Computed values

1. orthorhombic Ta$_7$Cr (space group Pmmm): DFT (r2SCAN) volume 17 Å³ per atom
2. Sc4C2SbAs (space group P-6m2): DFT (LDA) (remark: doubtful: it includes the strain energy of another functional's geometry) formation energy -0.9 eV per atom
3. tetragonal MnFe$_4$Al$_3$ (space group P4/mmm), +2% uniaxial strain along [001], other dimensions held: HISS (remark: doubtful: the cell isn't fully relaxed) computed band gap 0.0 eV
4. V7Pd9 (space group I4/mmm): DFT (r2SCAN) density 9.746 g/cm³, mean distance to the nearest neighbour 2.674 Å, lattice constant a 7.582 Å, lattice constant c 7.792 Å, mean distance from the V site to its 12 nearest neighbours 2.702 Å
5. CdAl2Te4 (space group P-42m), on the lattice of ZnAl2Te4: hybrid DFT (HSE06) computed smallest direct gap 2.274 eV, shear modulus (Hill average) 18.89 GPa, Young's modulus (Hill average) 49.35 GPa, elastic constant C11 62.34 GPa, elastic constant C12 42.25 GPa, elastic constant C13 31.25 GPa
6. rhombohedral BeMg$_3$S$_2$Se$_2$ (space group R3m): PET-MAD-S 1.6+D3(BJ) (machine-learned potential) lowest optical phonon at the zone centre (negative if imaginary) 45.28 cm⁻¹
7. rhombohedral MgFeCl$_6$ (space group R-3), spins alternating (10-10) planes: hybrid DFT (HSE06) magnetic moment 0.0 μB per atom
8. monoclinic Ta$_2$Zr$_2$S$_6$TeSe (space group Cm): DFT-PBEsol formation energy -1.2 eV per atom
9. HfRuRhIn (space group P-43m): DFT (r2SCAN) density 12.51 g/cm³, mean distance to the nearest neighbour 2.764 Å, lattice constant a 6.415 Å
10. hexagonal La$_6$CoSn$_2$ (space group P-62m), -1.5% biaxial strain in the (0001) plane: DFT-PBEsol volume 29 Å³ per atom
11. monoclinic Sn$_3$Si$_2$GeN$_8$ (space group Cm): DFT-PBEsol hole mass (harmonic mean over directions) 0.691 m_e
12. orthorhombic SrPbSnO$_4$ (space group Cmcm): DD-RSH-CAM computed smallest direct gap 4.744 eV
13. monoclinic Ta$_3$Zr$_2$Fe$_2$ (space group C2/m), -2.4% biaxial strain in the (001) plane: hybrid DFT (HSE06) volume 17 Å³ per atom
14. rhombohedral FrCrF$_6$ (space group R-3m), spins alternating (0001) planes: DFT (r2SCAN) volume 18 Å³ per atom
15. monoclinic Ta$_2$SnO$_6$ (space group C2/c), -1% uniaxial strain along [010]: DFT (r2SCAN) volume 13 Å³ per atom; vs experiment: unstrained Ta2SnO6 (Cc): volume = 12.85 Å³/atom (diffraction)
16. tetragonal Y$_4$Ag$_3$Zn (space group P4/mmm), +2% biaxial strain in the (001) plane: MN15-L density of states within about 0.2 eV of the Fermi level 0.879 states/eV per atom
17. tetragonal Zr$_2$CoAu$_3$ (space group P4mm): DFT (r2SCAN) formation energy -0.5 eV per atom
18. monoclinic Ca$_3$PtCu (space group P2$_1$/m): PET-OMAD-S (machine-learned potential) volume 24 Å³ per atom
19. tetragonal AgLiAl$_2$Te$_4$ (space group I-4): SG4 volume 29 Å³ per atom
20. orthorhombic CuBi (space group Pmma), -2% biaxial strain in the (001) plane: r2SCAN+D3(BJ) lattice constant a 5.010 Å, lattice constant b 4.122 Å, lattice constant c 8.079 Å, density 10.85 g/cm³, mean distance to the nearest neighbour 2.624 Å, shortest distance from Cu to its first shell of neighbours 2.492 Å; vs experiment: CuBi (orthorhombic, Co2InTb type, Pmma): a = 5.189, b = 4.231, c = 7.867 Å (100 K, Pmma setting, synchrotron powder XRD, on the paper's own axes)
21. trigonal Al$_3$B$_3$P$_4$As$_2$ (space group P3m1): DFT-PBEsol elastic constant C44 48.61 GPa, Poisson's ratio (Hill average) 0.253, Vickers hardness (empirical estimate) 9.061 GPa, longitudinal speed of sound in a polycrystal 7.476 km/s, transverse speed of sound in a polycrystal 4.301 km/s, elastic Debye temperature 558.4 K
22. cubic KYHfTiO$_6$ (space group F-43m), at 2 GPa: hybrid DFT (HSE06) lattice constant a 7.906 Å, density 6.054 g/cm³, mean distance to the nearest neighbour 2.107 Å, shortest distance from O to its first shell of neighbours 1.920 Å, longest distance from O to its first shell of neighbours 2.033 Å, change in volume -1.014 %
23. tetragonal Zn$_2$InSb$_2$ (space group I4/mmm), +1.2% biaxial strain in the (110) plane: HSE12s computed band gap 0.0 eV
24. orthorhombic Ag$_2$HgGeS$_2$Se$_2$ (space group Fmm2): SevenNet-0 (machine-learned potential) volume 26 Å³ per atom